Simulation summary

Formula  Symmetry  Case  experimental value  Functional  Result
MgAgAs-type LuAuSn  -  -  volume 23.58 Å³/atom (diffraction)  MACE-MPA-0 (machine-learned potential)  volume per atom 24.4 Å³/atom
Mn3Sn  P63/mmc  spins ferromagnetic  Mn3Sn (P63/mmc): ordered moment 3 μB (for Mn, by neutron diffraction)  PBEsol  N(E) within ~0.2 eV of EF 1.057 states/eV per atom; near-EF spin polarization 23.44 %; largest on-site spin moment 1.627 μB
RbK5Cl6  C2/m, #12  +0.75% biaxial strain in the (100) plane  -  PBEsol  volume per atom 31.5 Å³/atom
open-framework Si (Si24)  -  -  Si (Fd-3m): shear modulus 65 GPa (single crystal, approximate), Young's modulus 170 GPa (single crystal, LSI chip), Poisson's ratio 0.27 (single crystal, in (100) plane), microindentation hardness 1150 kgf/mm², longitudinal speed of sound 8.95 km/s (298 K, isotropic average from elastic moduli)  MACE-MPA-0 (machine-learned potential)  Voigt–Reuss–Hill shear modulus 41.20 GPa; polycrystalline Young's modulus (Hill) 103.9 GPa; E − E(diamond structure) 102.6 meV/atom; Hill-averaged Poisson ratio 0.261; empirical-model Hv 6.221 GPa; longitudinal wave speed cL in a polycrystal 7.704 km s⁻¹